Within r²SCAN, LuInO₃ [R3̄, no. 148] is found to have an atomic volume of 13.2 Å^3/atom.
BiCrO₃ [Pnma, no. 62] was studied in r²SCAN+U, where its atomic volume equals 11.7 Å^3/atom. In the lab, BiCrO3 (C2/c) shows a volume of 11.77 Å³/atom (50 K, diffraction).
SiS₂F₁₂ [Pnnm, no. 58] was studied in HSE06+D3, where its atomic volume equals 13.7 Å^3/atom.
Within r²SCAN+U, InMo(BO₃)₂ [R3̄, no. 148] is found to have an atomic volume of 10.3 Å^3/atom.
Zr7B2N6 [P-3m1] was studied in r²SCAN, where its atomic volume equals 11.7 Å^3/atom.
Within r²SCAN+rVV10, CsSnTeF [P4mm, no. 99] is found to have an atomic volume of 35.8 Å^3/atom.
Within r²SCAN, CsGaSb₄ [Pnma, no. 62] is found to have an atomic volume of 36.4 Å^3/atom.
Within r²SCAN+rVV10, CaNbO₃ [Pnma, no. 62] is found to have an atomic volume of 12.1 Å^3/atom.
Within optB86b-vdW, mitrofanovite Pt₃Te₄ is found to have an atomic volume of 23.8 Å^3/atom. Measurements on it find a volume of 23.21 Å³/atom (diffraction).
Within r²SCAN+rVV10, LiBiGeS₄ [P4/nnc, no. 126] is found to have an atomic volume of 22.5 Å^3/atom.
Within r²SCAN, TaSb₂ [C2/m, no. 12] is found to have an atomic volume of 22.7 Å^3/atom.
Within r²SCAN, Sc₃AlO [Pm3̄m, no. 221] is found to have an atomic volume of 16.8 Å^3/atom.
Al₃O₃(PO₄) [P31m, no. 157] was studied in r²SCAN, where its atomic volume equals 11.6 Å^3/atom.
FeCoNi₂ [P4/mmm, no. 123] was studied in r²SCAN, where its atomic volume equals 10.9 Å^3/atom.
Sc₂C [P3̄m1, no. 164] was studied in r²SCAN, where its atomic volume equals 18.0 Å^3/atom.
LuBN2 [P21] was studied in r²SCAN, where its atomic volume equals 11.2 Å^3/atom.
Mg₂HfIr₂Ag [P4/mmm, no. 123] was studied in r²SCAN, where its atomic volume equals 16.7 Å^3/atom.
GeSiBr [P63/mmc] was studied in rev-vdW-DF2, where its atomic volume equals 26.0 Å^3/atom.
B₅As₄P [I4̄, no. 82] was studied in r²SCAN, where its atomic volume equals 13.2 Å^3/atom.
Within r²SCAN+rVV10, Cs₅As₆F [P6̄m2, no. 187] is found to have an atomic volume of 38.1 Å^3/atom.
Sr₂Sn₂V₄WMoO₂₂ [P1, no. 1] was studied in r²SCAN, where its atomic volume equals 14.7 Å^3/atom.
Within r²SCAN, ScAsS [P4/nmm, no. 129] is found to have an atomic volume of 18.2 Å^3/atom.
Within r²SCAN, Nb2Se [P4/nmm] is found to have an atomic volume of 19.6 Å^3/atom. When Nb2Se (C2/m) is measured, the volume is 18.51 Å³/atom (diffraction).
Cs8TlPb6BiO12 [R3] was studied in HSE, where its atomic volume equals 28.0 Å^3/atom.
TlLaIn4I4Br4 [I-4] was studied in r²SCAN, where its atomic volume equals 38.1 Å^3/atom.
PbBiSe₃ [Cm, no. 8] (no spin) was studied in r²SCAN+rVV10, where its atomic volume equals 28.4 Å^3/atom.
Rb₄Li₆Mg₅H₇F₁₃ [Pmmm, no. 47] was studied in r²SCAN+rVV10, where its atomic volume equals 11.3 Å^3/atom.
Cs₂HgSbCl₆ [Fm3̄m, no. 225] was studied in r²SCAN+rVV10, where its atomic volume equals 32.1 Å^3/atom.
Within HSE, Ga4N3 [C2/m] is found to have an atomic volume of 12.0 Å^3/atom.
Within r²SCAN, Pb3Ga4Al6HfO20 [C2/m] is found to have an atomic volume of 12.7 Å^3/atom.
Li6C3Cl2 [Pbca] was studied in HSE, where its atomic volume equals 13.1 Å^3/atom.
CaAl₂SiS₆ [Cmce, no. 64] was studied in GGA-PBEsol, where its atomic volume equals 21.9 Å^3/atom.